CsHgAs3O6 (R3), -1% biaxial strain in the (0001) plane; GGA-PBEsol; V/N 20 Å³/atom
Na2VF6 (P-31m); PET-OMat-S (machine-learned potential); V/N 13 Å³/atom
LiIn (P4/mmm); GGA-PBEsol; V/N 19 Å³/atom; vs measured: LiIn (Fd-3m): volume = 19.53 Å³/atom (diffraction)
WS2 (P63/mmc); PET-OMat-S+D3(BJ) (machine-learned potential); V/N 18 Å³/atom; vs measured: volume = 17.68 Å³/atom (diffraction)
InGa2P3 (R3), at 3 GPa; PET-OMAD-S (machine-learned potential); V/N 21 Å³/atom
Ti2NiSi6 (I4/mmm); PET-OMat-S (machine-learned potential); V/N 15 Å³/atom
ScBa2BiO6 (P4/mmm); GGA-PBE; V/N 16 Å³/atom
C54 TiSi2 (Fddd), -1.2% uniaxial strain along [010]; PET-MAD-S 1.6 (machine-learned potential); V/N 14 Å³/atom; vs measured: unstrained TiSi2 (Fddd): volume = 14.14 Å³/atom (diffraction)
titanium (Im-3m); GGA-PBE; V/N 17 Å³/atom; vs measured: volume = 17.68 Å³/atom (298 K, diffraction)
ZnCdV2O7 (C2), C2 order with 100% unlike pairs; GGA-PBE; V/N 14 Å³/atom
AgHV2O6 (R3); PET-MAD-S 1.6+D3(BJ) (machine-learned potential); V/N 11 Å³/atom
GeCrTe3 (R-3); SevenNet-l3i5+D3(BJ) (machine-learned potential); V/N 27 Å³/atom; vs measured: volume = 27.36 Å³/atom (270 K, diffraction)